Computed values

YMn2GeSi in I4mm by r2SCAN → bulk modulus B_0 91 GPa
Cu(C10H10N4)(NO3)2 in P-1 by r²SCAN+rVV10 → bulk modulus B_0 20 GPa
Ba3Sc2Cr2P2O5 in I4/mmm by r2SCAN → bulk modulus B_0 89 GPa
Lu3Sc3V6Ge5Si in Imm2 by r2SCAN → bulk modulus B_0 95 GPa
Nb2Mn3Al in P63/mmc by r²SCAN+rVV10 → bulk modulus B_0 119 GPa
chalcopyrite cadmium germanium phosphide in I-42d by r2SCAN → bulk modulus B_0 74 GPa
SbAs in C2/m by r²SCAN+rVV10 → bulk modulus B_0 27 GPa
Nb4AlC2 in Cmcm by r2SCAN → bulk modulus B_0 215 GPa
BaYCuFeO5 in P4mm by r²SCAN+U → bulk modulus B_0 123 GPa
Cr2Be in I4/mcm by r2SCAN → bulk modulus B_0 88 GPa
BaLaFe3O7 in Cmm2 by r²SCAN+U → bulk modulus B_0 91 GPa
lithium niobate-type magnesium metatitanate by r2SCAN → bulk modulus B_0 176 GPa [experimental value: MgTiO3 (R-3): bulk modulus 161 GPa (single crystal, high-pressure single-crystal X-ray diffraction)]
β-zirconium molybdate by r2SCAN → bulk modulus B_0 103 GPa [experimental value: ZrMo2O8 (α, P-31c): bulk modulus 17 GPa]
Mg4CoFe10O20 in C2/c by r²SCAN+U → bulk modulus B_0 186 GPa
LiFe2Pt9 in P4/mmm by r2SCAN → bulk modulus B_0 230 GPa
yttrium orthoferrite (YFeO3) in R3m by r2SCAN → bulk modulus B_0 170 GPa
K2Hg(TeO3)2 in P-1 by r2SCAN → bulk modulus B_0 35 GPa
Ba3Sr2(BO3)3Cl in C2221, nonmagnetic calculation by r2SCAN → bulk modulus B_0 70 GPa
ZrRuB2 in Pnma by r2SCAN → bulk modulus B_0 244 GPa
K2AlSiB6 in R3m by r2SCAN → bulk modulus B_0 66 GPa
V3O5F in Pmn21 by r²SCAN+U → bulk modulus B_0 188 GPa
PaSb in R-3m by r²SCAN+rVV10 → bulk modulus B_0 79 GPa
potassium cobalt formate (KCo(HCO2)3) in C2/c by r²SCAN+U → bulk modulus B_0 29 GPa
cerium orthovanadate (CeVO4) in P21/c by r2SCAN → bulk modulus B_0 100 GPa [experimental value: CeVO4 (zircon, I41/amd): bulk modulus 118.9 GPa (high-pressure powder XRD)]
PbSnSe2 in R-3m by r²SCAN+rVV10 → bulk modulus B_0 55 GPa
wurtzite lithium fluoride in P63mc by r2SCAN → bulk modulus B_0 58 GPa [experimental value: LiF (NaCl structure, Fm-3m): bulk modulus 67.1 GPa (298 K, adiabatic)]
BeB4C2N2 in Pnma by r2SCAN → bulk modulus B_0 169 GPa
CrIrO6 in R-3 by r2SCAN → bulk modulus B_0 80 GPa
MnPd in P4/mmm by r2SCAN → bulk modulus B_0 129 GPa
alpha-tetraphosphorus pentasulfide by r²SCAN+rVV10 → bulk modulus B_0 12 GPa
V2MnB2 in P4/mbm by r2SCAN → bulk modulus B_0 297 GPa
InGaGe2Te in Imma by r²SCAN+rVV10 → bulk modulus B_0 52 GPa